Computed values

PET-OMAD-S (machine-learned potential) gives Mg2InVO6 in Cc a lowest zone-center optical phonon frequency (negative if imaginary) of 76.55 cm⁻¹.
PBEsol gives trigonal Cs1 F6 Na1 Sn1 in P3m1 a lowest zone-center optical phonon frequency (negative if imaginary) of -30.14 cm⁻¹.
LDA predicts that rhombohedral C3 Si2 in R3m (-3% (11-20) biaxial strain) has a volume per atom of 9 A^3/atom.
MACE-MPA-0 (machine-learned potential) predicts that hexagonal Al3 Ir1 Mn3 Sn1 in P-6m2 (-1.6% (0001) biaxial strain) has a volume per atom of 14 A^3/atom.
HSE06@PBE gives SrCaHf2O6 in P4/mmm a computed band-gap energy of 5.5 eV.
PBEsol predicts that a 2D sheet of Mo1 S3 Se3 W2 (in-plane uniaxial ε = +1.2%, ⊥ shortest lattice translation) has a strain energy per atom of 1.510 meV/atom and a 2D uniaxial stress σ (positive in tension) of 1.515 N/m.
PBE predicts that CsW2O6 in Fd-3m (+3% biaxial strain in the (001) plane) (remark: doubtful: the average over energy may be far from the value at the Fermi level itself, and can even change the other way) has an electronic density of states near the Fermi level (within about 0.4 eV) of 0.502 states/eV per atom.
PBEsol predicts that tetragonal Bi1 Cd1 F1 Sr1 in P4/nmm has a directional harmonic mean hole mass ⟨1/m_h*⟩⁻¹ of 0.349 m_e.
PBE predicts that A15 Ti3Pt has a lattice constant a of 5.040 angstrom, a D_calc of 8.787 g/cm³, a mean NN distance of 2.594 angstrom, a shortest bond length from Ti to its first coordination sphere of 2.520 angstrom and a maximum distance from Ti to its first-shell neighbors of 3.086 angstrom. When it is measured, a = 5.033 Å (A15).
PBEsol gives WN in P63/mmc a D_calc of 16.39 g/cm³, a mean NN distance of 2.161 angstrom, a lattice constant a of 2.836 angstrom, a lattice constant c of 11.51 angstrom and a mean W-site bond distance (CN = 6) of 2.180 angstrom. In the lab, WN (phase not stated) shows a density of 15940 kg/m³.
r2SCAN gives orthorhombic ordered Hf2.5Zr2.5Pt3 in Amm2 (+0.5% (001) biaxial strain) a maximum distance from Zr to its first-shell neighbors of 3.454 angstrom and a strain along the (001) plane normal of -0.459 %.
TPSS gives monoclinic Al4 Ga1 In1 N6 in Cm (-3% (010) biaxial strain) an electron effective mass m* of 0.25 m_e.
PBEsol predicts that monoclinic ordered In0.25Al0.75Sb in Pm (under an applied pressure of 0.5 GPa) has a directional harmonic mean hole mass ⟨1/m_h*⟩⁻¹ of 0.160 m_e.
vdW-DF-cx predicts that a 2D sheet of Mo1 S1 Se1 (strained +2% along both in-plane axes) (remark: doubtful) has a CBM depth below vacuum of 4.0 eV.
PET-OMAD-S (machine-learned potential) gives cubic perovskite strontium titanate (-3% uniaxial deformation along [001]) a strain energy per atom of 10.59 meV/atom and a uniaxial stress (+ tensile, − compressive) of -10.01 GPa.
SCAN gives a sheet of SnGeSe4 (+2.4% biaxial strain in its plane) a directional harmonic mean hole mass ⟨1/m_h*⟩⁻¹ of 0.382 m_e.
PBE gives CsCl-type CsI in Pm-3m a computed minimum direct energy gap of 3.860 eV. Experiment gives it a band gap of 6.2 eV.
MACE-MPA-0 (machine-learned potential) predicts that monoclinic C1 O8 Si3 in C2 (+1.5% (001) biaxial strain) has a volume per atom of 13 A^3/atom.
PBE+D3(BJ) gives NbMoS4 in P-6m2 (+2% biaxial strain in the (0001) plane) an electronic DOS g(E_F) of 0.461 states/eV per atom, a strain energy per atom of 11.26 meV/atom and an average in-plane normal stress (+ tensile, − compressive) of 4.845 GPa.
PBEsol gives orthorhombic Hf2 N4 Ru1 Si1 in Pmmm an electronic density of states near the Fermi level (within about 0.2 eV) of 0.454 states/eV per atom, a spin polarization around the Fermi energy of -9.42 % and a largest on-site spin moment of 0.320 μB.
r2SCAN gives orthorhombic F4 Sr1 Zn1 in Cmc21 a D_calc of 4.638 g/cm³, a mean NN distance of 2.073 angstrom, a lattice constant a of 4.013 angstrom, a cell length b of 14.55 angstrom, a lattice constant c of 5.619 angstrom and a mean Sr-site bond distance (CN = 9) of 2.602 angstrom.
LDA predicts that cubic vanadium dioxide in Fm-3m has a bulk elastic modulus of 305 GPa. In the lab, VO2 (monoclinic M1, P21/c) shows a bulk modulus of 194 GPa (single crystal, 300 K, single-crystal XRD equation of state).
PBEsol predicts that CoNiB in Ima2 (-0.8% biaxial strain in the (001) plane) has an electronic density of states near the Fermi level (within about 0.2 eV) of 0.988 states/eV per atom, a spin polarization around the Fermi energy of -21.23 %, a largest on-site spin moment of 0.219 μB, a strain energy per atom of 1.472 meV/atom and an average in-plane normal stress (+ tensile, − compressive) of -3.549 GPa.
PET-OMat-S (machine-learned potential) predicts that monoclinic Co2 O4 Pd1 Pt1 in C2/m (+3% uniaxial deformation along [001]) has a volume per atom of 11 A^3/atom.
HSE06 predicts that a sheet of GeBiSbTe4 has a CBM depth below vacuum of 4.1 eV.
PBEsol predicts that trigonal ordered Ga2.5Al0.5N2As in P3m1 has a lattice constant a of 3.399 angstrom, a lattice constant c of 17.47 angstrom, a D_calc of 5.526 g/cm³, a mean NN distance of 2.020 angstrom, a shortest bond length from As to its first coordination sphere of 2.332 angstrom and a maximum distance from As to its first-shell neighbors of 2.491 angstrom.
PBEsol predicts that monoclinic Ba2 F12 Ge1 Pb1 in C2/m has a lattice constant a of 6.522 angstrom, a cell length b of 7.461 angstrom, a lattice constant c of 9.969 angstrom, a D_calc of 5.477 g/cm³, a mean NN distance of 2.050 angstrom and a β angle of the conventional unit cell of 102.0 degrees.
SevenNet-l3i5 (machine-learned potential) predicts that tetragonal YNbO4 in I41/a has a volume per atom of 13 A^3/atom. As measured, YNbO4 (C2/c) has a volume of 12.36 Å³/atom (diffraction).
r2SCAN predicts that orthorhombic Co1 Hf1 Ni1 Si2 in Cmme has an electronic density of states near the Fermi level (within about 0.4 eV) of 0.531 states/eV per atom.
optB88-vdW gives orthorhombic Cu1 F4 Sb1 in Cmmm (under an applied pressure of 8 GPa) a computed band-gap energy of 0.0 eV.
PET-MAD-S 1.6 (machine-learned potential) gives CsCl-type cesium bromide in Pm-3m a volume per atom of 40 A^3/atom.
r2SCAN predicts that a 2D sheet of ordered TiS1.5Se0.5 (uniaxial strain of +1% parallel to the shortest primitive vector) has a CBM depth below vacuum of 5.8 eV.